DFT results

## Fe2MnNi (space group Fm-3m)
PBEsol results
calculated electronic band gap: 0.00 eV

## LuF₃ (space group Pm3̄m), -1.2% uniaxial strain along [001]
HSE06@PBE results
calculated electronic band gap: 9.22 eV

## ordered Si₀.₅Sn₀.₅ (space group P3m1), -1.5% biaxial strain in the (0001) plane
PBEsol results
me*: 0.27 m_0

## Ca₄FeNi₂C₅ (space group C2/m), -3% biaxial strain in the (001) plane
HSE06 results
remark: not the ground state
calculated electronic band gap: 0.00 eV

## WFe₂Ni (space group P4/mmm)
PBEsol results
density of states N(E) averaged over approximately EF ± 0.2 eV: 0.874 states/eV per atom
Fermi-surface average of vF: 2.525 10⁵ m/s
spin polarization P close to the Fermi level: -31.73 %
maximum atom-resolved spin moment: 0.997 μ_B
Ku: 1.263 MJ/m³
element-resolved orbital moment for the most magnetic element: 0.035 μ_B

## ordered Mg₀.₅Cd₀.₅Se (space group Cm)
MS2 results
calculated minimum direct band gap: 1.908 eV

## NiGe₂ (space group Cmce), +0.75% shear strain between [100] and [010]
SevenNet-0 (machine-learned potential) results
E_strained − E_unstrained: 0.033 meV atom⁻¹
shear stress: 0.095 GPa

## Li2WF6 (space group P312)
MACE-MPA-0 (machine-learned potential) results
remark: doubtful: it relaxed to a cell whose proportions differ from the given one's by over 8%
lowest optical-branch frequency at the BZ center (negative for an imaginary mode): 117.0 cm^-1

## K6Na6BiAs3 (space group Cm)
EV93 results
remark: doubtful
hole eff. mass (directional harmonic avg.): 0.342 m_0

## Hf₂Co₆C (space group Fm3̄m)
HSE06 results
density of states N(E) averaged over approximately EF ± 0.2 eV: 0.204 states/eV per atom
spin polarization P close to the Fermi level: 59.84 %
maximum atom-resolved spin moment: 0.600 μ_B

## epsilon-CoSi, -3% biaxial strain in the (110) plane
PBEsol results
E_strained − E_unstrained: 29.08 meV atom⁻¹
direction-averaged in-plane stress σip (positive for tension): -15.19 GPa

## Nb₄Al₃ (space group I4/mmm), +3% biaxial strain in the (001) plane
PBEsol results
mean atomic volume: 17.7 Å3/atom

## Ni₄Al₃ (space group I4/mmm)
PBEsol+DMFT results
largest lasting magnetic moment of any d shell in the paramagnetic regime: 0.078 μ_B
largest equal-time local magnetic moment of any d shell: 0.962 μ_B
mass enhancement m*/m: 1.293

## Ni₇Si (space group P6̄m2)
LDA results
C13: 167.6 GPa
C33: 436.9 GPa
C44: 67.04 GPa
maximum atom-resolved spin moment: 0.407 μ_B
MAE per atom (> 0 for easy axis): -0.006 meV atom⁻¹
Ku: -0.101 MJ/m³

## InSbS₂ (space group R3m), +1.5% biaxial strain in the (0001) plane
HSE06 results
calculated electronic band gap: 0.84 eV

## TiZr₂SSe₅ (space group P3m1), on the lattice of TiPt2SSe5
rev-vdW-DF2 results
density of states N(E) averaged over approximately EF ± 0.2 eV: 0.286 states/eV per atom

## Ba₂MgRhO₆ (space group Fm3̄m)
r2SCAN results
remark: not the ground state
magnetization M: 0.30 μ_B/atom

## TlPrS₂ (space group R3̄m), on the lattice of KPrS2
TM results
magnetization M: 0.50 μ_B/atom

## FeMn4In5 (space group P4/mmm)
r2SCAN results
magnetization M: 1.63 μ_B/atom

## Sr2CoAl (space group R3m)
N12 results
formation energy per atom: 0.01 eV/atom

## CuGe₂As₃ (space group Imm2)
HSE06 results
mean atomic volume: 22.1 Å3/atom

## K4Li2AlGaP4 (space group I222), -0.75% biaxial strain in the (001) plane
GLLB-SC results
calculated minimum direct band gap: 3.480 eV

## Fe₃Sn (space group P6₃/mmc), -0.5% biaxial strain in the (10-10) plane
HSE06 results
magnetization M: 2.17 μ_B/atom
observed: Fe3Sn (P63/mmc): net moment = 1.7 μB/atom (at 2 K, by SQUID magnetometry, on a single crystal)

## Hf5Hg4Al (space group P4/mmm)
PBEsol results
density of states N(E) averaged over approximately EF ± 0.2 eV: 0.825 states/eV per atom

## orthorhombic YNiO₃
BEEF-vdW results
density of states N(E) averaged over approximately EF ± 0.4 eV: 0.262 states/eV per atom
spin polarization P close to the Fermi level: 7.40 %
maximum atom-resolved spin moment: 0.696 μ_B
observed: YNiO3 (monoclinic distorted perovskite, insulating state, P21/c): ordered moment = 1.4 μB (powder, for Ni)

## Tl₂GeSe₃ (space group P1̄), +0.75% biaxial strain in the (001) plane
PBEsol results
hole eff. mass (directional harmonic avg.): 0.551 m_0
E_strained − E_unstrained: 0.209 meV atom⁻¹
direction-averaged in-plane stress σip (positive for tension): 0.218 GPa

## C7H13Cl2N (space group P212121), at 0.5 GPa
HSE06+D3(BJ) results
remark: doubtful: the cell isn't fully relaxed
calculated electronic band gap: 6.47 eV

## Ni₄Sn (space group R3̄m), on the lattice of Cu4Sn
r2SCAN results
density of states N(E) averaged over approximately EF ± 0.2 eV: 1.253 states/eV per atom
spin polarization P close to the Fermi level: -67.86 %
maximum atom-resolved spin moment: 0.909 μ_B

## SrFeN₂ (space group Cmce), +0.75% biaxial strain in the (100) plane
vdW-DF-cx results
density of states N(E) averaged over approximately EF ± 0.4 eV: 0.622 states/eV per atom

## H4Hg2N2BrCl (space group Pmm2)
DD-r2SCANH results
calculated electronic band gap: 4.45 eV

## ZnHg₃S₂Se₂ (space group Fmm2)
HLE16 results
me*: 0.10 m_0

## Ca₂AgBiTe₄ (space group P2/m)
LDA results
remark: doubtful
me*: 0.18 m_0